{"compound": "CdSbS2Br", "space_group": "#12", "system": "(010)-oriented surface, 5.9-Å-thick slab", "method": "GGA-PBEsol", "surface energy [J/m2]": 0.5}
{"compound": "Fe2CoPd", "space_group": "#123", "system": "(110)-oriented surface, 5.8-Å-thick slab", "method": "GGA-PBE", "remark": "doubtful", "spin polarisation near the Fermi level [%]": -65.39}
{"compound": "SnGe", "space_group": "#156", "system": "neutral Ge vacancy defect (Vac(Ge)) (next to 3 Ge and 1 Sn), calculated in a cell of 32 atoms", "method": "rev-vdW-DF2", "density of states within about 0.4 eV of the Fermi level [states/eV per atom]": 0.283}
{"compound": "Fe2As", "space_group": "P4/nmm", "system": "Pt substituting for Fe (12-fold site), 1 in 16", "method": "r²SCAN", "substitution energy [eV]": -0.1}
{"compound": "rock-salt PbSe", "system": "neutral Pb vacancy defect (Vac(Pb)), calculated in a cell of 32 atoms", "method": "HSE", "computed widest gap near the Fermi level [eV]": 0.799, "computed gap between filled and empty levels [eV]": 0.000, "net spin moment of the cell [μB]": 2, "largest spin moment on one atom [μB]": 0.102, "experimental value": "undoped PbSe (Fm-3m): band gap = 0.27 eV (powder, diffuse reflectance)"}
{"compound": "YNbV5Sn6", "space_group": "Cmm2", "method": "PET-OMAD-S (machine-learned potential)", "transverse speed of sound in a polycrystal [km/s]": 3.184, "elastic Debye temperature [K]": 397.3}
{"compound": "Al4PAs2Sb", "space_group": "#25", "method": "MACE-MPA-0 (machine-learned potential)", "volume [Å³/atom]": 24}
{"compound": "Cu2MnSn", "space_group": "#63", "method": "WC", "density of states within about 0.2 eV of the Fermi level [states/eV per atom]": 0.502, "spin polarisation near the Fermi level [%]": -21.28, "largest spin moment on one atom [μB]": 3.197, "experimental value": "Cu2MnSn (Heusler, Fm-3m): ordered moment = 4.1 μB (for Mn)"}
{"compound": "CdZnSe2", "space_group": "#156", "system": "(11-20)-oriented surface, 6.3-Å-thick slab", "method": "GGA-PBE", "surface energy [J/m2]": 0.2}
{"compound": "SnSiC2", "space_group": "#156", "method": "HSE06@PBE", "computed widest gap near the Fermi level [eV]": 1.875, "computed gap between filled and empty levels [eV]": 1.875}
{"compound": "γ-TiAl", "system": "(101)-oriented surface, 13.9-Å-thick slab", "method": "GGA-PBE", "work function [eV]": 4.3}
{"compound": "ScGe2SbTe5", "space_group": "#156", "system": "neutral Te on the Ge site (Te(Ge)) (site 1 of 2), calculated in a cell of 36 atoms", "method": "DFT-LDA", "remark": "doubtful: the moment doesn't fit the electron count, so bands are partly filled on this k-mesh", "computed gap between filled and empty levels [eV]": 0.000}
{"compound": "WS2", "space_group": "#194", "system": "sheet, 1-layer", "method": "PET-OMat-S+D3(BJ) (machine-learned potential)", "formation energy [eV/atom]": -0.9}
{"compound": "Al7P2As5", "space_group": "#160", "system": "neutral P vacancy defect (Vac(P)) (site 1 of 2), calculated in a cell of 56 atoms", "method": "AM05", "remark": "doubtful: the moment doesn't fit the electron count, so bands are partly filled on this k-mesh", "net spin moment of the cell [μB]": 0.754, "largest spin moment on one atom [μB]": 0.041}
{"compound": "δ-NbH2", "system": "neutral H vacancy defect (Vac(H)), calculated in a cell of 24 atoms", "method": "r²SCAN", "density of states within about 0.4 eV of the Fermi level [states/eV per atom]": 0.333}
{"compound": "SrZrTe6", "space_group": "Amm2", "method": "PBE+D3(BJ)", "formation energy [eV/atom]": -0.7}